Calculated properties

Calculations on monoclinic CuAs3O8 (C2/m, no. 12) with HSE12s (remark: doubtful: it relaxed to a cell whose proportions differ from the given one's by over 8%) yield a computed band-gap energy of 2.17 eV.
Calculations on hexagonal HgSnSe2 (P63mc, no. 186) with optB88-vdW (remark: doubtful: it includes the strain energy of another functional's geometry) yield a formation energy from the elements of -0.15 eV per atom.
With PBEsol, we obtain for orthorhombic InScY2N4 (Cmmm, no. 65) (under uniaxial strain of -3% in the [010] direction) a cell volume per atom of 13.0 Å³/atom.
With PBEsol+D3, we obtain for tetragonal ordered HgS0.75Te0.25 (P-4m2, no. 115) a formation energy from the elements of -0.26 eV per atom.
With HSE06, we obtain for tetragonal Ga2Ru2La (I4/mmm, no. 139) a DOS within ~0.2 eV of EF of 0.364 states/eV per atom, a Voigt–Reuss–Hill shear modulus of 29.60 GPa, a Young's modulus (Voigt–Reuss–Hill average) of 80.67 GPa, a single-crystal elastic constant C11 of 154.6 GPa, a single-crystal elastic constant C12 of 124.1 GPa and a single-crystal elastic constant C13 of 46.00 GPa.
With r²SCAN+rVV10+SOC, we obtain for orthorhombic In4AlAs2Bi3 (Imm2, no. 44) a DOS within ~0.2 eV of EF of 0.045 states/eV per atom.
With PBEsol, we obtain for rhombohedral IrBaF6 (R-3m, no. 166) ((11-20) biaxial strain, ε = +0.75%) a computed band-gap energy of 0.00 eV.
Calculations on tetragonal MoZnO4 (I41/a, no. 88) (external pressure of 12 GPa) with PBEsol yield a cell volume per atom of 9.9 Å³/atom. As measured, MoZnO4 (P-1) at ambient pressure has a volume of 14.27 Å³/atom (diffraction).
Calculations on orthorhombic WHf3O8 (Immm, no. 71) with PBEsol yield a wavenumber of the lowest-lying optical phonon at the Brillouin zone centre (negative if imaginary) of 32.91 cm^-1.
Calculations on monoclinic ordered Hf1.25Zr0.75O (Cm, no. 8) with PBEsol yield a longitudinal wave velocity of the polycrystalline aggregate of 5.372 km/s, an isotropic aggregate VS of 3.135 km/s and an elastic-constant Debye temperature TD of 418.5 K.
Calculations on rhombohedral AlSiTe (R-3m, no. 166) with rVV10 yield a formation energy from the elements of -0.25 eV per atom.
Calculations on monoclinic LaTe2 (C2/m, no. 12) (uniaxial strain ∥ [100]: +1.5%, transverse dimensions constant) with RS-DDH yield a computed lowest direct bandgap of 1.389 eV.